Calculated properties

Li4CrO5 (space group No. 2) | r2SCAN+rVV10 | V/N: 8 Å³ per atom
InIrO4 (space group No. 14) | r2SCAN | V/N: 12 Å³ per atom
HfZr2SnO8 (space group No. 3) | r2SCAN | V/N: 12 Å³ per atom
Na2SiO3 (space group No. 36) | HSEsol | V/N: 13 Å³ per atom [experimental value: volume 12.58 Å³/atom (diffraction)]
Ag3Bi8S13 (space group No. 12) | r2SCAN+rVV10 | V/N: 24 Å³ per atom
SrSc2S4 (space group No. 62) | r2SCAN | V/N: 22 Å³ per atom [experimental value: volume 21.44 Å³/atom (diffraction)]
MoRh6Sn (space group P4/mmm) | r2SCAN | V/N: 15 Å³ per atom
CaY2S4 (space group No. 62) | r2SCAN+rVV10 | V/N: 23 Å³ per atom
Sc36GaGe18N18 (space group P-6m2), no spin | r2SCAN | V/N: 15 Å³ per atom
CoTa2O6 (space group No. 136) | r2SCAN | V/N: 11 Å³ per atom [experimental value: volume 11.43 Å³/atom (diffraction)]
Cu16ScIn7Al8Se16S16 (space group No. 1) | r2SCANh | V/N: 21 Å³ per atom
Cs4Sc4SbP7S28 (space group No. 1) | HSEsol | V/N: 27 Å³ per atom
Hf2MoTl (space group Fm-3m) | r2SCAN | V/N: 20 Å³ per atom
BaCu2GeS4 (space group P3121) | r2SCAN+rVV10 | V/N: 21 Å³ per atom [experimental value: BaCu2GeS4 (P31): volume 21.65 Å³/atom (diffraction)]
rock-salt LaSe (space group Fm-3m) | PBEsol | V/N: 27 Å³ per atom [experimental value: volume 27.65 Å³/atom (diffraction)]
alpha-NaFeO2-type KBiS2 | r2SCAN | V/N: 27 Å³ per atom [experimental value: volume 27.18 Å³/atom (293 K, diffraction)]